Simulation summary

Within rVV10, anglesite (lead sulfate) [Pnma] is found to have a unit-cell parameter a of 8.507 Å, a b-axis lattice constant of 5.456 Å and a c-axis lattice parameter of 7.012 Å. In the lab, it shows a = 8.48 Å (synchrotron powder XRD, on the paper's own axes).
Within r2SCAN+D4, CaC2-type strontium carbide is found to have a unit-cell parameter a of 4.088 Å and a c-axis lattice parameter of 6.792 Å. When SrC2 (I4/mmm) is measured, a = 4.11, c = 6.68 Å (tetragonal).
Within HSE06, NaYbS2 [R-3m] is found to have a unit-cell parameter a of 3.923 Å and a c-axis lattice parameter of 19.834 Å. In the lab, it shows a = 3.901, c = 19.736 Å (diffraction).
dithallium tritelluride (Tl₂Te₃) [Cc] was studied in vdW-DF3-opt2, where its unit-cell parameter a equals 11.943 Å, its b-axis lattice constant equals 6.704 Å, its c-axis lattice parameter equals 10.273 Å and its lattice parameter β equals 122.65 deg.
zircon-type terbium vanadate was studied in r2SCAN, where its unit-cell parameter a equals 7.157 Å and its c-axis lattice parameter equals 6.291 Å. Experimentally, it has a = 7.177, c = 6.326 Å (powder).
ErVO4 [I41/amd] was studied in revTPSS, where its unit-cell parameter a equals 7.098 Å and its c-axis lattice parameter equals 6.241 Å. When ErVO4 (I41/amd) is measured, a = 7.103, c = 6.305 Å (zircon).
Within rev-vdW-DF2, orthorhombic osmium diboride is found to have a unit-cell parameter a of 2.878 Å, a b-axis lattice constant of 4.691 Å and a c-axis lattice parameter of 4.087 Å. Measurements on it find a = 4.673, b = 2.87, c = 4.079 Å (orthorhombic OsB2 type, single crystal, 100 K, Pmmn setting, single-crystal XRD, on the paper's own axes).
α-titanium silicon carbide was studied in BLYP, where its unit-cell parameter a equals 3.118 Å and its c-axis lattice parameter equals 17.864 Å. In experiments on it, a = 3.068 Å.